Calculated properties

crystal & symmetry & system & functional & remark & result & experiment \\
\hline
Zr3TiO6Se2 & Pm & - & GGA-PBE & - & formation enthalpy -2.69 eV/atom & - \\
Mg2SSe & P-4m2 & +0.8% uniaxial strain along [001] & GGA-PBEsol & - & low-frequency dielectric constant 7.0 & - \\
MgCuZn & Imma & +3% uniaxial strain along [100] & GGA-PBEsol & - & average volume per atom 15.0 Å³/atom & - \\
RuSTe & Cm & -2% biaxial strain in the (001) plane & SevenNet-l3i5 (machine-learned potential) & - & average volume per atom 20.4 Å³/atom & - \\
AgNi & P4/mmm & +2.4% uniaxial strain along [001] & GGA-PBEsol & - & unit-cell parameter a 2.670 angstrom; unit cell dimension c 3.790 angstrom; crystallographic density Dx 10.24 g/cm^3; average nearest-neighbor distance ⟨dNN⟩ 2.670 angstrom; shortest Ni–neighbor distance in the first coordination shell 2.670 angstrom; distance from nickel to the furthest atom in its first coordination sphere 2.675 angstrom & - \\
Li2PdO2 & Immm & - & PET-OMat-S (machine-learned potential) & - & average volume per atom 10.6 Å³/atom & volume 10.41 Å³/atom (diffraction) \\
CdMnTe2 & P3m1 & - & PBE+U & not the ground state & magnetization M 1.25 μB/atom & - \\
t-zirconia & - & +1% uniaxial strain along [001], other dimensions held & GGA-PBEsol & - & electron effective mass 0.78 mₑ & - \\
CuPt-ordered In0.5Al0.5P & R3m & at 0.5 GPa & LDA & - & calculated VBM–CBM gap 1.24 eV & In0.5Al0.5P (alloy, F-43m): smallest direct gap 2.69 eV (film, 5 K) \\
IrO2 & P42/mnm & -3% uniaxial strain along [110] & PET-OMat-S (machine-learned potential) & - & energy relative to the unstrained structure 13.17 meV/atom; σ_uniaxial (tensile > 0) -13.33 GPa & - \\
ordered Cd0.5Zn0.5S & P3m1 & - & PET-OMAD-S (machine-learned potential) & - & bulk modulus 66 GPa & - \\
Zr2GeSiO8 & Cmmm & - & SevenNet-l3i5 (machine-learned potential) & - & formation enthalpy -2.58 eV/atom & - \\
yttrium niobate & Imm2 & - & SevenNet-0 (machine-learned potential) & - & lowest ω_opt(Γ) (< 0 if imaginary) 37.02 cm^-1 & - \\
ordered Ta0.5Nb0.5P & Imm2 & +3% biaxial strain in the (001) plane & GGA-PBEsol & - & average volume per atom 16.0 Å³/atom & - \\
WVMo2Te8 & P3m1 & - & rev-vdW-DF2 & - & largest on-site spin moment 0.843 Bohr magnetons & - \\
CoPdNi2Si8 & Cm & -1.6% biaxial strain in the (001) plane & MACE-MPA-0 (machine-learned potential) & - & energy relative to the unstrained structure 3.725 meV/atom; mean in-plane stress (negative in compression) -2.688 GPa & - \\
HfGeSi2O8 & I-4m2 & -3% biaxial strain in the (001) plane, other dimensions held & MACE-MPA-0 (machine-learned potential) & - & energy relative to the unstrained structure 32.38 meV/atom; mean in-plane stress (negative in compression) -18.53 GPa & - \\
RhCo & P-6m2 & - & MACE-MPA-0 (machine-learned potential) & - & formation enthalpy 0.05 eV/atom & - \\
GaScInN3 & P3m1 & - & SevenNet-l3i5 (machine-learned potential) & - & lowest ω_opt(Γ) (< 0 if imaginary) 55.31 cm^-1 & - \\
PbGeBr4 & C2/m & on the lattice of PbGeCl4 & WC & - & electron effective mass 0.33 mₑ & - \\
WMoS4 & - & sheet, -1.5% biaxial strain in its plane & GGA-PBE & - & directionally averaged hole effective mass (harmonic mean) 0.526 mₑ; energy relative to the unstrained structure 7.207 meV/atom; avg. in-plane σ2D (tension > 0) -2.705 N/m & - \\
Tl2SnTe3 & C2/m & +1.2% biaxial strain in the (001) plane & LDA & - & average volume per atom 33.6 Å³/atom & - \\
Pb2HfTiO6 & P4/mmm & - & GGA-PBEsol & doubtful & electron effective mass 0.73 mₑ & - \\
NbWN2Cl2 & Cm & +1.2% biaxial strain in the (100) plane & PBE+D3(BJ) & - & unit-cell parameter a 11.17 angstrom; lattice parameter b 3.113 angstrom; unit cell dimension c 5.398 angstrom; crystallographic density Dx 6.727 g/cm^3; average nearest-neighbor distance ⟨dNN⟩ 2.190 angstrom; shortest W–neighbor distance in the first coordination shell 1.978 angstrom & - \\